First-principles data

crystal, space group, case, method, remark, result, lab value
KInS2, "C2, No. 5", -, DFT-LDA, -, calculated Eg (direct) 2.122 eV, -
CuNi5Sb2, "I4/mmm, No. 139", -, MACE-MPA-0 (machine-learned potential), -, heat of formation -0.10 eV/atom, -
MgCd4STe4, "I-4m2, No. 119", -, HSE06 hybrid DFT, -, calculated Eg (direct) 1.841 eV, -
Sr2CaRuO6, "I4/m, No. 87", -0.8% biaxial strain in the (001) plane, r2SCAN meta-GGA, -, magnetic moment 0.20 μ_B/atom, -
Ta2V4FeIr, Pm, -0.5% uniaxial strain along [010], DFT (PBEsol), -, V/N 13.9 Å³/atom, -
Ni3In, Pm-3m, -, TPSS, -, magnetic moment 0.20 μ_B/atom, -
RuCo2PtRh2Al6, "Pmm2, No. 25", -, r2SCAN meta-GGA, -, V/N 12.8 Å³/atom, -
Li2HfF6, P-31m, at 6 GPa, DFT-LDA, -, average high-frequency dielectric constant 2.389; mean long-wavelength refractive index 1.546; double refraction (ne − no) 0.004, -
W4AlGeC2, "P-6m2, No. 187", -, PET-OMat-S (machine-learned potential), -, polycrystalline shear modulus in the Voigt-Reuss-Hill approximation 75.75 GPa; Hill-averaged Young's modulus 202.4 GPa; elastic stiffness coefficient c11 297.5 GPa; elastic stiffness coefficient c12 124.2 GPa; elastic stiffness coefficient c13 182.7 GPa; elastic stiffness coefficient c33 286.8 GPa, -
Ru2BiO6, "P-31m, No. 162", "+3% biaxial strain in the (0001) plane, other dimensions held", LAK, -, reflectance at 589 nm 19.27 %; n at 589 nm 2.365; imaginary part of the refractive index at 589 nm 0.628; n at 193 nm 1.822; imaginary part of the refractive index at 193 nm 1.576, -
B2 CoFe, Pm-3m, -, DFT (PBEsol), -, V/N 11.1 Å³/atom, volume = 11.66 Å³/atom (diffraction)
hexagonal SrNiO3, "P63/mmc, No. 194", at 9 GPa, TASK, -, electron effective mass 1.40 mₑ, -
AuBiTe, "C2/c, No. 15", -, HISS, -, V/N 29.5 Å³/atom, -
MgHfTiO5, "Cmc21, No. 36", +2.4% biaxial strain in the (001) plane, HSE06 hybrid DFT, -, calculated Eg (direct) 4.863 eV, -
Ca3FeRuO8, "R3m, No. 160", -, DFT-LDA, -, DOS near EF (about ±0.4 eV) 0.486 states/eV per atom; spin polarization near EF 27.98 %; largest on-site spin moment 2.813 μB, -
ZrSi3C2Ge2, "P-4m2, No. 115", -, HSE06 hybrid DFT, doubtful: it includes the strain energy of another functional's geometry, heat of formation 0.04 eV/atom, -